[MACE-MPA-0+D3(BJ) (machine-learned potential)] Cd2SSe (P3m1) (remark: without LO-TO splitting): highest Γ-point phonon frequency = 255 cm⁻¹
[revPBE] Al2PAs (P-4m2), on the lattice of Ga2PAs (remark: without LO-TO splitting): highest Γ-point phonon frequency = 387 cm⁻¹
[DFT (PBE)] Sr2ZnMoO6 (Fm-3m), at 5 GPa (remark: without LO-TO splitting): highest Γ-point phonon frequency = 832 cm⁻¹
[MACE-MPA-0 (machine-learned potential)] Ta3SbS10 (P4mm) (remark: without LO-TO splitting): highest Γ-point phonon frequency = 487 cm⁻¹
[MACE-MPA-0 (machine-learned potential)] CV2 (P-3m1), (0001) in-plane biaxial strain of +2.25%, no out-of-plane cell relaxation (remark: without LO-TO splitting): highest Γ-point phonon frequency = 524 cm⁻¹
[DFT (PBEsol)] ordered AlP0.5Sb0.5 (P-4m2) (remark: without LO-TO splitting): highest Γ-point phonon frequency = 384 cm⁻¹
[PET-MAD-S 1.6 (machine-learned potential)] CsInSeTe (Pmm2) (remark: without LO-TO splitting): highest Γ-point phonon frequency = 203 cm⁻¹
[DFT (PBE)] Mg2ZnS3 (Immm) (remark: without LO-TO splitting): highest Γ-point phonon frequency = 285 cm⁻¹
[DFT (PBEsol)] ordered Sc0.5In0.5N (P3m1), (0001) in-plane biaxial strain of -3%, no out-of-plane cell relaxation (remark: without LO-TO splitting): highest Γ-point phonon frequency = 611 cm⁻¹
[DFT (r2SCAN)] ordered In0.75Ga0.25As (R3m), ε_biax = -0.8% in the (0001) plane (remark: without LO-TO splitting): highest Γ-point phonon frequency = 255 cm⁻¹
[DFT (PBEsol)] NbW (Cmmm), +0.75% strain applied along the [010] axis (remark: without LO-TO splitting): highest Γ-point phonon frequency = 237 cm⁻¹
[PBEsol+D3(BJ)] w-boron nitride, -1.5% strain applied along the [0001] axis (remark: without LO-TO splitting): highest Γ-point phonon frequency = 1138 cm⁻¹ [measured: unstrained BN (hexagonal layered (h-BN), P63/mmc): highest zone-centre phonon 1365 cm⁻¹ (powder, Raman spectroscopy)]
[DFT (r2SCAN)] ZnInAlO4 (R3m) (remark: without LO-TO splitting): highest Γ-point phonon frequency = 695 cm⁻¹
[PET-OMat-S (machine-learned potential)] Ag3In4Sn (Pm) (remark: without LO-TO splitting): highest Γ-point phonon frequency = 142 cm⁻¹
[DFT (PBEsol)] AlTaO4 (aluminum tantalate) (I41md) (remark: without LO-TO splitting): highest Γ-point phonon frequency = 874 cm⁻¹
[MACE-MPA-0 (machine-learned potential)] Ti4IrNi3Si4 (Pm) (remark: without LO-TO splitting): highest Γ-point phonon frequency = 380 cm⁻¹
[PET-OMAD-S (machine-learned potential)] B11 ZrAg (P4/nmm), -1.5% biaxial strain in the (100) plane, other dimensions held (remark: without LO-TO splitting): highest Γ-point phonon frequency = 221 cm⁻¹
[PET-OMat-S (machine-learned potential)] Cs4RhCuC4 (P-3m1) (remark: without LO-TO splitting): highest Γ-point phonon frequency = 1748 cm⁻¹
[SevenNet-0 (machine-learned potential)] ordered Mg0.25Cd0.25Zn0.5Te (Cm) (remark: without LO-TO splitting): highest Γ-point phonon frequency = 255 cm⁻¹
[DFT (PBEsol)] ordered Mg0.5Cd0.25Zn0.25O (P4mm), +1.6% [110] uniaxial strain, lateral dimensions fixed (remark: without LO-TO splitting): highest Γ-point phonon frequency = 561 cm⁻¹
[DFT (PBEsol)] GaInO3 (R3c) (remark: without LO-TO splitting): highest Γ-point phonon frequency = 632 cm⁻¹
[rVV10] beta-PdZn (P4/mmm), +0.8% strain applied along the [001] axis (remark: without LO-TO splitting): highest Γ-point phonon frequency = 191 cm⁻¹
[PBE+D3(BJ)] PbZnO2 (P4/nmm) (remark: without LO-TO splitting): highest Γ-point phonon frequency = 518 cm⁻¹
[rigid-ion Morse (force field)] Sr2ZrTiO6 (P4/mmm), at 10 GPa (remark: without LO-TO splitting): highest Γ-point phonon frequency = 1053 cm⁻¹